{"compound": "Be2RbF5", "space_group": "No. 150", "method": "DFT (r2SCAN)", "low-frequency dielectric constant": 4.7}
{"compound": "CdMg2As2", "space_group": "No. 156", "method": "a calculation of effective masses (r2SCAN on HSE06's structure, without spin-orbit coupling)", "average hole effective mass [m₀]": 0.39, "electron DOS mass [m₀]": 0.59, "electron effective mass in the lightest direction [m₀]": 0.20, "electron effective mass in the heaviest direction [m₀]": 0.21, "CB to CB+1 separation ΔE at the CBM k-point [eV]": 0.96, "density of states effective mass of holes mdh [m₀]": 1.05}
{"compound": "Cd(OH)2", "space_group": "Cm", "method": "r2SCAN+D4", "average volume per atom [Å³ per atom]": 9.9, "observed": "volume 9.85 Å³/atom (diffraction)"}
{"compound": "cubic Laves phase Ni2Ca", "method": "DFT (r2SCAN)", "hyperbolic bandwidth [eV]": 0.00, "metric chroma (C*)": 12, "CIELAB L*": 80, "CIELAB a*": -2, "CIELAB b*": 12, "smallest eigenvalue of the plasma frequency tensor [eV]": 3.30}
{"compound": "FeCoAc2O6", "space_group": "No. 12", "method": "r2SCAN+U", "electron DOS mass [m₀]": 1.92, "minimum CB to CB+1 separation ΔE_min around the CBM [eV]": 0.01, "electron effective mass in the lightest direction [m₀]": 0.77, "electron effective mass in the heaviest direction [m₀]": 1.48, "CB to CB+1 separation ΔE at the CBM k-point [eV]": 0.05, "density of states effective mass of holes mdh [m₀]": 3.91}
{"compound": "BeLiBO3", "space_group": "No. 176", "method": "DFT (r2SCAN)", "magnetic moment [μ_B/atom]": 0.00}
{"compound": "AuBr2Cl", "space_group": "No. 140", "method": "r2SCAN+rVV10", "calculated electronic band gap [eV]": 0.93}
{"compound": "Sr3SnCl8", "space_group": "I4/mmm", "method": "r2SCAN+rVV10 with independent particles and HSE06's gap, at long wavelengths", "Δn(ω→0) in the IPA": 0.001, "long-wavelength refractive index (IPA)": 1.84}
{"compound": "MgSn4O8B2", "space_group": "No. 81", "method": "DD-RSH-CAM with spin-orbit coupling", "calculated electronic band gap [eV]": 3.69}
{"compound": "SrSbSeF", "space_group": "No. 12", "method": "r2SCAN+rVV10", "magnetic moment [μ_B/atom]": 0.00}
{"compound": "MgIn2Sn2", "space_group": "C2/m", "method": "DFT (r2SCAN)", "E_form [eV per atom]": 0.04}
{"compound": "Cu3YSr3O8", "space_group": "No. 107", "method": "DFT (r2SCAN)", "magnetic moment [μ_B/atom]": 0.00}
{"compound": "Cs4PtAu3", "space_group": "C2/m", "method": "DFT (PBEsol)", "calculated electronic band gap [eV]": 0.00}
{"compound": "AgScTe2", "space_group": "R-3m", "method": "r2SCAN+rVV10", "magnetic moment [μ_B/atom]": 0.00}
{"compound": "CdSbAsO6", "space_group": "No. 149", "method": "DFT (r2SCAN)", "average volume per atom [Å³ per atom]": 12.0}
{"compound": "PaSb", "space_group": "No. 166", "method": "DFT (r2SCAN)", "highest magnetic moment on any atom [μ_B]": 1.15, "saturation magnetisation μ_0M_s [T]": 0.00, "modulus of the electron spin polarization P(EF) [%]": 0.0, "energy gain of the FM state over the most stable alternative spin configuration [meV per magnetic atom]": -127}
{"compound": "antifluorite potassium selenide", "method": "PBEsol, with the gap widened to HSE06's", "electronic part of the relative permittivity after widening the bandgap to that of HSE06": 3.0, "static permittivity εs (HSE06-corrected band gap)": 5.9}
{"compound": "Hg5O", "space_group": "No. 164", "method": "r2SCAN+rVV10", "magnetic moment [μ_B/atom]": 0.00}
{"compound": "Mg2LiNaAs2", "space_group": "No. 129", "method": "r2SCAN+rVV10", "orientation-averaged dn/dp [10⁻³ per GPa]": -6.00, "largest stress-optical coefficient [per TPa]": 16.33, "highest AO figure of merit for longitudinal acoustic waves [10⁻¹⁵ s³/kg]": 9.49, "maximum n⁷p²/(ρv) for Brillouin scattering [10⁻⁹ m² s/kg]": 21.6}
{"compound": "Cs3TlTe2O6", "space_group": "No. 143", "method": "r2SCAN with spin-orbit coupling", "energy gap from the r2SCAN meta-GGA with spin-orbit interaction [eV]": 3.33}
{"compound": "Pt3Ni3VSc", "space_group": "No. 194", "method": "DFT (r2SCAN)", "highest magnetic moment on any atom [μ_B]": 0.90, "saturation magnetisation μ_0M_s [T]": 0.03, "modulus of the electron spin polarization P(EF) [%]": 83, "energy gain of the FM state over the most stable alternative spin configuration [meV per magnetic atom]": 14.1}
{"compound": "IrLa2I", "space_group": "No. 164", "method": "r2SCAN+rVV10", "magnetic moment [μ_B/atom]": 0.00}
{"compound": "CsGe2F7", "space_group": "P2", "method": "r2SCAN+rVV10", "E_form [eV per atom]": -2.63}
{"compound": "InGeI4F2", "space_group": "No. 143", "method": "r2SCAN+rVV10", "E_form [eV per atom]": -1.10}